First-principles data

[PBEsol] NbRhGe (F-43m): mean electron effective mass = 0.20 electron masses
[r2SCAN] Ga4P2AsSb (P3m1), +2% axial strain along [1-100] at fixed cross-section: energy relative to the unstrained cell = 3.536 meV/atom, uniaxial stress, positive in tension = 2.489 GPa
[HSE06+D3(BJ)] BiSI (bismuth sulfoiodide) (P3m1): volume = 30.8 Å³ per atom [experiment: BiSI (Pnma): volume = 29.62 Å³/atom (diffraction)]
[PBEsol+DMFT] L21 CrCo2Al, (001) biaxial strain, ε∥ = +2%, ε⊥ = 0: largest lasting moment of a d shell in the paramagnet = 2.476 μB, largest instantaneous moment of a d shell = 3.005 μB
[HSE06] Cs5F4I (C2/m): theoretical band gap = 4.28 eV
[PET-OMat-S (machine-learned potential)] Ga2NSb (Pmc21), -1.2% uniaxial strain along [100]: energy relative to the unstrained cell = 0.408 meV/atom, uniaxial stress, positive in tension = -0.573 GPa
[LDA] BaTiN2 (P4/nmm): shear modulus (Hill average) = 51.76 GPa, Young's modulus (Hill average) = 136.4 GPa, elastic constant C11 = 210.4 GPa, elastic constant C12 = 153.1 GPa, elastic constant C13 = 70.64 GPa
[r2SCAN] BiAlTe3 (P21/m): mean electron effective mass = 0.24 electron masses
[HSEsol] ScVO4 (scandium vanadate) (P2/c), under 6 GPa: theoretical band gap = 3.32 eV [experiment: ScVO4 (I41/amd) at ambient pressure: optical gap = 3.49 eV (77 K, lowest band of the luminescence excitation spectrum)]
[SOGGA11] ilmenite-type sodium niobate: theoretical band gap = 4.32 eV [experiment: NaNbO3 (Pbcm): band gap = 3.78 eV (295 K, spectroscopic ellipsometry)]
[r2SCAN+rVV10] MnHfF6 (R-3) (remark: doubtful: it relaxed to a cell whose proportions differ from the given one's by over 8%): net magnetic moment = 0.62 μB per atom
[OFR2] Cu2Sb (dicopper antimonide) (Fm-3m): formation energy = 0.16 eV per atom [experiment: Cu2Sb (P4/nmm): formation enthalpy = -12 kJ/mol (thermochemical compilation)]
[MACE-MPA-0+D3(BJ) (machine-learned potential)] Zr2TaNb5Se12 (P1): lowest optical phonon at the zone centre (negative if imaginary) = 38.82 cm⁻¹
[r2SCAN] Rb2AuH5 (I4mm): volume = 19.8 Å³ per atom
[PET-MAD-S 1.6 (machine-learned potential)] Rb2CuAgZn2Se4 (C2/m) (remark: doubtful: the cell and its end members may not have kept one structure): energy of mixing from RbAgZnSe2 and RbCuZnSe2 in the Cmme structure = -1.979 meV/atom
[r2SCAN] Nb3V2Cr (P2/m): volume = 15.4 Å³ per atom